Computed values

When ordered In0.6Ga0.2Al0.2As (space group R3m, #160) is calculated with PBE (remark: doubtful: so small a gap may close between the k-points), the computed band gap is 0.07 eV.
We ran PBE on ullmannite (nickel antimonide sulfide) and found that its computed band gap is 0.00 eV. In the lab, it shows a band gap of 0 eV (metallic, no gap).